CsRbPtC2 [P3m1], (11-20) surface, 11.0 Å film by HLE17 → calculated energy band gap 1.34 eV
Cs2TeCl4I2 [I4/mmm] by GW (G₀W₀@PBEsol) → calculated energy band gap 3.17 eV
monoclinic Ca<sub>3</sub>Y<sub>3</sub>As<sub>2</sub>PS<sub>3</sub> [Cm] by r²SCAN+rVV10 → calculated energy band gap 0.69 eV
monoclinic La<sub>2</sub>CuCoGe<sub>4</sub> [Pm] by DFT-HSE06 → calculated energy band gap 0.00 eV
monoclinic ZrV<sub>2</sub>SnSe<sub>8</sub> [C2] by rVV10 (remark: doubtful: the cells may differ in a second way, such as a distortion that only some of them made, so their differences needn't come from the stated change) → calculated energy band gap 0.00 eV
rhombohedral Hf<sub>2</sub>PSe [R3m], (11-20)-oriented surface, 3.6 Å thick film by vdW-DF3-opt2 → calculated energy band gap 0.00 eV
orthorhombic Li<sub>2</sub>ZrO<sub>3</sub> (lithium zirconate) [Cmmm], (010)-oriented surface, 9.5 Å thick film by vdW-DF-cx → calculated energy band gap 3.59 eV [measured: bulk Li2ZrO3 (C2/c): smallest direct gap = 5.5 eV (powder, UV-vis diffuse reflectance)]
In2GaAl2As5 [Imm2], (010) surface, 8.3 Å film by HISS+SOC → calculated energy band gap 1.87 eV
monoclinic Hf<sub>2</sub>TeSe [Pc] by DFT-r2SCAN → calculated energy band gap 0.00 eV
YFeF6 [C2/m], (100) surface, 10.5 Å film by HISS → calculated energy band gap 5.38 eV
tetragonal LaRh<sub>2</sub>Si<sub>2</sub> [I4/mmm] by N12 → calculated energy band gap 0.00 eV
V3PN [Cmcm], (110) surface, 5.9 Å film by DFT-HSE06 → calculated energy band gap 0.00 eV [measured: bulk V3PN (filled Re3B type, Cmcm): band gap = 0 eV (a metal, no gap)]
Ca<sub>4</sub>LaSe<sub>5</sub>, (001)-oriented slab, t<sub>film</sub> ≈ 15 Å, surface ∥ parent {100}_cubic, outermost Ca → Mg by DFT-HSE06 → calculated energy band gap 0.00 eV
zircon-type scandium vanadate by SCAN → calculated energy band gap 3.07 eV [measured: optical gap = 3.49 eV (77 K, lowest band of the luminescence excitation spectrum)]
1T-Li<sub>2</sub>NiO<sub>2</sub>, (0001)-oriented surface, 9.9 Å thick film by DFT-r2SCAN → calculated energy band gap 2.07 eV
tetragonal Ni<sub>5</sub>AlSe<sub>2</sub> [I4/mmm], 2D form, number of layers: 2 by PBEsol+DMFT → calculated energy band gap 0.00 eV